hexagonal CaCdGeP2(11-20) surface (space group P63mc), d_slab = 7.9 Å by PBE0+D3(BJ)-ATM (remark: doubtful: the step to a band edge, which was taken from another method's bands, may not hold here) → calculated smallest direct gap 1.033 eV
L12 Pt3Fe(111) surface, d_slab = 8.9 Å by DFT (PBEsol) (remark: not the ground state; doubtful) → magnetic moment 1.01 μB per atom
tetragonal Mn2Al2PbGe (space group P4mm) by MACE-MPA-0 (machine-learned potential) → elastic constant C44 40.46 GPa, Poisson's ratio (Hill average) 0.258
orthorhombic ordered Ga0.8Al0.2P(100) surface (space group Imm2), d_slab = 3.9 Å by HSE06@PBE → electron affinity 3.47 eV
Al3InO6 (space group Cm) by DFT (PBE) → mean distance from In to its 4 nearest neighbours 2.141 Å, mean distance from Al to its 4 nearest neighbours 1.846 Å
cubic Si4Ge3C (space group P-43m), neutral C self-interstitial (C_i), supercell size: 32 atoms by DFT (PBEsol) → largest shift of a host atom 0.696 Å
monoclinic ordered MgAl0.5In0.5PO5 (space group P21), neutral O-site vacancy (VO) (site 5 of 10), supercell size: 32 atoms by DFT (PBEsol) → calculated widest gap near the Fermi level 3.446 eV, calculated gap between filled and empty levels 3.446 eV
monoclinic ordered AlAs0.2Sb0.3P0.5 (space group Pm) by PET-OMAD-S (machine-learned potential) → bulk modulus 68 GPa
hexagonal CoPd(11-20) surface (space group P-6m2), d_slab = 8.0 Å by DFT (PBEsol) → magnetic moment 1.12 μB per atom
Zn2SSe (space group I-42m), P substituting for S (site 2 of 2), 12.5% P by DFT (PBEsol) (remark: doubtful) → net spin moment of the cell 0.333 μB, largest spin moment on one atom 0.057 μB
trigonal Mg2ZnO3(10-10) surface (space group P-3m1), d_slab = 7.8 Å by DFT (PBEsol) → surface energy 2.65 J/m²
SiSe2 (space group Ibam) by DFT-LDA (remark: doubtful: it includes the strain energy of another functional's geometry) → formation energy -0.36 eV per atom; vs experimental value: formation enthalpy = -180 kJ/mol, or -0.61 eV/atom (298 K, thermochemical tables)